- 1T-zirconium(IV) selenide: optB86b-vdW V/N 25 Å³ per atom
- barium gadolinium indium selenide (Ba₂GdInSe₅) in #36: B3LYP V/N 32 Å³ per atom [experiment: volume = 29.57 Å³/atom (153 K, diffraction)]
- pseudo-hollandite Cr₅TlSe₈: r2SCAN meta-GGA computed band gap E_g 0.4 eV
- Cs3Nb2AsSe11 in Cc: revTPSS a-axis length 15.312 Å, lattice parameter b 14.188 Å, unit-cell parameter c 10.317 Å, lattice parameter β 96.61 deg
- C15 Bi₂Cs: MS2 ΔH_f -0.4 eV atom⁻¹
- antifluorite diberyllium boride: rev-vdW-DF2 isotropic shear modulus 114 GPa, isotropic Young's modulus 271 GPa, ν (polycrystalline) 0.194, C11 263 GPa, C12 89.9 GPa, C13 89.9 GPa [experiment: shear modulus = 123 GPa (ceramic, ultrasonic velocity)]
- h-yttrium indate: HSEsol ΔH_f -2.8 eV atom⁻¹
- EuK₂GeSe₅ in #14: RPBE (remark: it relaxed far from the starting structure) spin moment per Eu atom 6.81 μB